{"formula": "NaLiCdO₂", "sg": "P3m1", "xc": "DD-RSH-CAM", "calculated band gap [eV]": 3.5}
{"formula": "Zr₂CO", "sg": "R3m", "case": "constrained to the Ti₂CO lattice", "xc": "OFR2", "density of states within about 0.2 eV of the Fermi level [states/eV per atom]": 0.149}
{"formula": "LiK₂Rb₂F₅", "sg": "C2/m", "xc": "PET-MAD-S 1.6+D3(BJ) (machine-learned potential)", "remark": "without LO-TO splitting", "top optical phonon [cm⁻¹]": 362}
{"formula": "TiMoInC", "sg": "P-6m2", "xc": "r2SCAN", "volume [Å³ per atom]": 15}
{"formula": "HgSnSe", "sg": "P3m1", "xc": "r2SCAN", "remark": "doubtful: the gap is so narrow that the bands may be crossed or inverted", "calculated band gap [eV]": 0.1}
{"formula": "Si₂CGe", "sg": "P6₃mc", "case": "-0.75% isotropic strain within the (0001) plane", "xc": "r2SCAN", "resistivity at 300 K [μΩ cm]": 47}
{"formula": "La₆Sb₃Se₂S", "sg": "C2/m", "xc": "PBEsol", "energy of formation [eV per atom]": -1.6}
{"formula": "Au4SnSiBi4", "sg": "Pm", "case": "+1.5% biaxial strain in the (001) plane, other dimensions held", "xc": "r2SCAN", "density of states within about 0.2 eV of the Fermi level [states/eV per atom]": 0.354, "energy relative to the unstrained cell [meV/atom]": 4.476, "mean in-plane stress, positive in tension [GPa]": 1.707}
{"formula": "KAg₄NBr₂", "sg": "R-3m", "xc": "PET-OMat-S (machine-learned potential)", "volume [Å³ per atom]": 24}
{"formula": "Si3GeN4O2", "sg": "P1", "xc": "LDA", "remark": "doubtful: it includes the strain energy of another functional's geometry", "energy of formation [eV per atom]": -1.6}
{"formula": "Ga2Al3P2Sb3", "sg": "R3m", "case": "at 1.5 GPa", "xc": "PBEsol", "volume [Å³ per atom]": 25}
{"formula": "YScO4", "sg": "Cm", "case": "at 3 GPa", "xc": "M06-SX", "calculated smallest direct gap [eV]": 6.151}
{"formula": "Ag6AsPS8", "sg": "Pm", "xc": "LDA", "remark": "doubtful: it includes the strain energy of another functional's geometry", "energy of mixing from Ag3PS4 and Ag3AsS4 in the Pmn21 structure [meV/atom]": 1.180}
{"formula": "Cs₂HfCl₄Br₂", "sg": "C2/m", "xc": "AM05", "remark": "doubtful", "mean electron mass [electron masses]": 2.09}
{"formula": "AgZnPO₄", "sg": "I-4", "case": "+0.8% isotropic strain within the (001) plane", "xc": "r2SCAN", "volume [Å³ per atom]": 14, "measured": "unstrained AgZnPO4 (P21/c): volume 14.08 Å³/atom (296 K, diffraction)"}
{"formula": "KTaF6", "sg": "Fm-3m", "xc": "PBEsol", "energy of formation [eV per atom]": -3.3}
{"formula": "MgZn₅Se₆", "sg": "Pmm2", "xc": "r2SCAN", "density [g/cm³]": 4.899, "mean distance to the nearest neighbour [Å]": 2.462, "lattice constant a [Å]": 4.035, "lattice constant b [Å]": 12.13, "lattice constant c [Å]": 5.711, "mean distance from the Se site to its 4 nearest neighbours [Å]": 2.474}
{"formula": "Ba₂CaSiO", "sg": "C2/m", "xc": "LDA", "remark": "doubtful: it includes the strain energy of another functional's geometry", "energy of formation [eV per atom]": -1.4}
{"formula": "MgAl₃", "sg": "Pm-3m", "case": "constrained to the MgGa₃ lattice", "xc": "HISS+SOC", "remark": "doubtful", "mean Fermi velocity [10⁵ m/s]": 15.24}
{"formula": "Na₂PbSb₂", "sg": "Ibam", "xc": "PET-OMat-S (machine-learned potential)", "energy of formation [eV per atom]": -0.1}
{"formula": "NaAg₄Br₅", "sg": "I4/mmm", "xc": "PET-OMat-S (machine-learned potential)", "volume [Å³ per atom]": 25}
{"formula": "SnGe₂SeTe₂", "sg": "P3m1", "xc": "r2SCAN+rVV10", "lowest optical phonon at the zone centre (negative if imaginary) [cm⁻¹]": 51.62}
{"formula": "IrNi", "sg": "Pmmn", "xc": "AM05", "bulk modulus [GPa]": 307}
{"formula": "TaNb2Cr2Mo", "sg": "Cmmm", "xc": "HSE12", "density of states within about 0.2 eV of the Fermi level [states/eV per atom]": 0.541}